compound	space group	case	functional	remark	average volume per atom [Å³/atom]	experimental value
BiTeF	P63mc	+2% biaxial strain in the (0001) plane	DFT (r2SCAN)	-	28.3	-
TaVW4Mo2	P-4m2	-	DFT (r2SCAN)	-	15.7	-
NiAu3	P4/mmm, #123	-	OFR2	-	15.4	-
TiNbWAl	Cmm2, #35	-	DFT (PBEsol)	-	16.1	-
Ba2TiPtO6	Fm-3m	-	DFT (r2SCAN)	-	12.9	-
CdCl2	I-42d, #122	-	DFT (r2SCAN)	-	29.6	CdCl2 (R-3m): volume 24.94 Å³/atom (diffraction)
ReSTe	F-43m	-	DFT (PBEsol)	-	21.0	volume 21.11 Å³/atom (296 K, diffraction)
MnPd5	P4/mmm, #123	-	DFT (r2SCAN)	not the ground state	14.9	-
Cs2KMoBrF5	I4mm, #107	-	hybrid DFT (HSE06)	-	24.5	-
Ti5NbC3	P31m	-	DFT (PBEsol)	-	13.0	-
Ca2SSe	P4/mmm	-	DFT (r2SCAN)	-	24.6	-
CuGaI4	I-4, #82	-	PBEsol+D3(BJ)	doubtful: it relaxed to a cell whose proportions differ from the given one's by over 8%	32.2	volume 35.91 Å³/atom (diffraction)
AlInN2	P-4m2, #115	under uniaxial strain of +2% in the [100] direction	r2SCAN+D3(BJ)	-	12.8	-
MgScTi	I4mm	-	DFT (r2SCAN)	-	21.2	-
CuAuF4	C2/m, #12	-	rVV10	-	14.0	-
MgZn7S4Se4	P3m1, #156	-	DFT (r2SCAN)	-	21.5	-
MoVTe4	P-6m2, #187	under uniaxial strain of -1.5% in the [1-100] direction	r2SCAN+rVV10	-	25.7	-
B19 TiAu	-	biaxially strained by +1% in the (001) plane	MS-PBEl	-	16.9	unstrained TiAu (Pm-3m): volume 17.23 Å³/atom (diffraction)
MgTiCuZn	F-43m, #216	biaxially strained by +1% in the (110) plane	SevenNet-l3i5 (machine-learned potential)	-	15.7	-
ZrNi4Zn	F-43m, #216	-	DFT (PBEsol)	-	12.4	-
SrRhGa	P4/nmm, #129	-	DFT (r2SCAN)	-	23.9	-
LiSr2AgO4	P4/mmm	-	AM05	-	13.9	-
Zn3SSe2	I-4m2, #119	-	PBEsol+D3(BJ)	-	20.6	-
AgCuGa2Se4	I-42m	-	DFT (PBEsol)	-	22.9	-
Sc3Sb2S	P-3m1	-	DFT (PBEsol)	-	21.8	-
CsI2	C2/m, #12	biaxially strained by -2% in the (100) plane	DFT-LDA	-	46.2	-
ZnCdTe2	P-4m2	2 + 2 superlattice	DFT (PBEsol)	-	30.9	-
Sc2CuAl3	Cm, #8	-	r2SCAN+SOC	-	17.6	-
YNiGe2	R-3m, #166	-	PET-OMat-S (machine-learned potential)	-	17.8	-
SrCaN4	C2, #5	-	optB88-vdW	-	14.2	-
ZnHgSeTe	P3m1, #156	biaxially strained by +1.5% in the (001) plane	DFT (PBEsol)	-	28.8	-
Ta2SiC	P63/mmc	-	DFT (PBEsol)	-	13.5	-